- Ru4Te5Se3 (R3): GGA-PBEsol heat of formation -0.38 eV per atom
- Ga2BiSbTe6, sheet: GGA-PBE (remark: doubtful) electron affinity 4.50 eV
- GaIn3Te2Se2 (P3m1, No. 156), neutral Ga(Te) (next to 3 In), 32-atom supercell, referenced to the pure elements: PBE+D3(BJ) (remark: doubtful) ΔE_f 1.82 eV
- Al2In4N4AsP (Cm, No. 8): SevenNet-0+D3(BJ) (machine-learned potential) heat of formation -0.19 eV per atom
- WSeTe (P-3m1, No. 164), 2D sheet, 3-layer slab: r2SCAN+D3(BJ) average nearest-neighbor distance 2.602 angstrom, thickness t measured between outermost atomic centres 16.94 angstrom, average layer spacing d_avg 6.696 angstrom
- CdBaSbF (P4/nmm, No. 129), (100) surface plane, 4.6 Å slab: GGA-PBEsol electron affinity 2.92 eV
- NaCl-type CsF, (110) surface plane, 4.3 Å slab: GGA-PBEsol calculated bandgap 4.51 eV; vs lab value: bulk CsF (Fm-3m): band gap = 9.9 eV
- Zn6Zr3Nb2Hf (Cmm2, No. 35): GGA-PBE density ρ 7.987 g/cm³, average nearest-neighbor distance 2.782 angstrom, cell parameter a 4.225 angstrom, unit cell dimension b 12.60 angstrom, unit-cell parameter c 8.045 angstrom, average nearest-neighbor distance around Hf (CN = 12) 3.020 angstrom
- PdAu (R-3m), (11-20) surface, 8.6 Å film: GGA-PBE average nearest-neighbor distance 2.791 angstrom, distance between the top and bottom atomic planes of the slab 7.117 angstrom, shortest interatomic distance d_min 2.753 angstrom
- ordered Cd0.5Zn0.5S (P3m1, No. 156), (11-20) surface plane, 7.9 Å slab: GGA-PBE electron affinity 4.07 eV
- L10 PdNi (P4/mmm, No. 123): LDA (VWN) (remark: doubtful: it includes the strain energy of another functional's geometry) ΔE_mix vs. Fm-3m Ni and Fm-3m Pd 49.30 meV atom⁻¹
- W2Mo5 (C2/m), (110) surface, 8.7 Å film: GGA-PBE surface energy per unit area 3.10 J/m2
- MgS (P63mc), (10-10) surface, 7.0 Å film: r2SCAN+rVV10 (remark: doubtful: it includes the strain energy of another functional's geometry) surface energy per unit area 0.79 J/m2
- Janus SnSSe (P3m1, No. 156), neutral S(Sn), 27-atom supercell at +0.8% (0001) epitaxial strain: HSE calculated largest gap near E_F 1.652 eV, calculated E_gap (HOMO-LUMO) 1.652 eV; vs lab value: SnSSe (alloy, P-3m1): band gap = 1.59 eV (nanostructure, diffuse reflectance)
- HfPtSe2Te2 (P3m1), neutral Hf vacancy, 24-atom cell: r2SCAN+rVV10 average DOS within approximately ±0.4 eV of the Fermi level 0.298 states/eV per atom
- Sc4YN5 (R-3m, No. 166), C(N) (site 2 of 3), substitution level 1/15: GGA-PBE (remark: doubtful) total magnetic moment per cell 0.126 μB, maximum site-projected spin moment 0.058 μB
- Sn (Cmcm, No. 63): PET-MAD-S 1.6 (machine-learned potential) atomic volume 35.5 Å³ per atom; vs lab value: Sn (I41/amd): volume = 27.06 Å³/atom (298 K, diffraction)
- bcc Ta, (110) surface plane, 9.3 Å slab: r²SCAN WF 4.94 eV; vs lab value: work function = 4.8 eV (bcc, single crystal, (110) face, thermionic emission)
- PdTiSi2 (Pmn2_1, No. 31), (010) surface plane, 11.4 Å slab: r²SCAN average DOS within approximately ±0.2 eV of the Fermi level 0.548 states/eV per atom
- SnGe2SeTe2 (P3m1, No. 156), S(Se), substitution level 1/4: GGA-PBEsol cell parameter a 4.153 angstrom, unit-cell parameter c 10.50 angstrom, average nearest-neighbor distance at the 6-coordinate dopant site 2.872 angstrom, ΔV/V (per-atom volumes) -0.760 %
- HgY (Pm-3m, No. 221), (110) surface plane, 10.4 Å slab: r²SCAN (remark: doubtful) average DOS within approximately ±0.2 eV of the Fermi level 0.996 states/eV per atom
- ordered Ga0.5Al0.5Sb (P3m1, No. 156), (11-20) surface plane, 8.7 Å slab: HSE06@PBE electron affinity 3.74 eV
- Ru2Ba3LiO9 (P6_3/mmc, No. 194), neutral v(Ba) (site 2 of 2), 30-atom supercell, referenced to the pure elements: GGA-PBE (remark: not the ground state; doubtful) ΔE_f 6.73 eV
- Bi2Sb2Se3Te3, 2D sheet: HSE06@PBE electron affinity 4.72 eV